DFT results

SevenNet-0 (machine-learned potential) run on rutile SnO2, [001] axis strained uniaxially by -3% finished: atomic volume = 12.5 Å³ per atom; vs experiment: unstrained SnO2 (P42/mnm): volume = 11.91 Å³/atom (diffraction)
PET-MAD-S 1.6 (machine-learned potential) run on Cd2MgS2Se in Imm2 finished: atomic volume = 25.5 Å³ per atom
DFT-PBE run on MnFe2Pt3 in P4/mmm finished: atomic volume = 14.3 Å³ per atom
rSCAN run on Mg2LiGe in F-43m finished: atomic volume = 18.7 Å³ per atom